Computed values

Ce4Pt3GeIn2 (Amm2, no. 38)
functional: r2SCAN meta-GGA
B_0: 97 GPa

Hf2ZrVN4 (Pmmm, no. 47)
functional: HSE06 hybrid DFT
B_0: 262 GPa

TaMoN (P4/nmm, no. 129)
functional: DFT (PBEsol)
B_0: 329 GPa

SrAg4Zn (P-6m2, no. 187)
functional: HSE06 hybrid DFT
B_0: 59 GPa

Nb3Mn5Co3Zn (P3m1)
functional: r2SCAN meta-GGA
remark: doubtful
B_0: 119 GPa

MnNi7 (I4/mmm)
functional: MEAM (force field)
B_0: 183 GPa

ZrSn2O6 (P-31m, no. 162)
functional: r2SCAN meta-GGA
B_0: 202 GPa

CoNi4Cu3 (Cmm2)
functional: PET-OMat-S (machine-learned potential)
B_0: 180 GPa

Ta7Ni (Pm-3, no. 200)
functional: DFT (PBEsol)
B_0: 209 GPa

ZrPtS3Se (Pm)
functional: rev-vdW-DF2
B_0: 39 GPa

CaBeAsH (P3m1, no. 156)
functional: r2SCAN meta-GGA
B_0: 68 GPa

Mo8Cr (I4/mmm, no. 139)
functional: DFT (PBEsol)
B_0: 278 GPa

NiAu2Sn4 (R-3m)
functional: DFT (PBEsol)
B_0: 90 GPa

Mn2Fe2Co3 (R3m, no. 160)
functional: SevenNet-0 (machine-learned potential)
B_0: 283 GPa

NiAu2 (Cmcm, no. 63)
functional: MACE-MPA-0 (machine-learned potential)
B_0: 145 GPa

PtAuAg2 (R-3m, no. 166)
functional: PET-MAD-S 1.6 (machine-learned potential)
B_0: 134 GPa

Pb2AlTaO6 (P4/mmm, no. 123)
functional: SevenNet-l3i5 (machine-learned potential)
B_0: 171 GPa

Ca2NiLi3Ga4 (P-4m2, no. 115)
functional: MACE-MPA-0 (machine-learned potential)
B_0: 37 GPa

Nb2SSe3 (P3m1)
functional: rev-vdW-DF2
B_0: 47 GPa

SnS (P-6m2)
functional: PET-OMat-S (machine-learned potential)
B_0: 48 GPa
experiment: SnS (Pnma): bulk modulus = 36.6 GPa (synchrotron powder XRD under pressure)

VCo4Ga3 (I4/mmm, no. 139)
functional: PET-OMat-S (machine-learned potential)
B_0: 172 GPa

TaPd2 (Immm, no. 71)
functional: r2SCAN meta-GGA
B_0: 224 GPa

Cs2Rb2NiPdSe4 (Pmm2, no. 25)
functional: PET-OMat-S (machine-learned potential)
B_0: 26 GPa

Co3Cu7 (Cm)
functional: SevenNet-l3i5 (machine-learned potential)
B_0: 197 GPa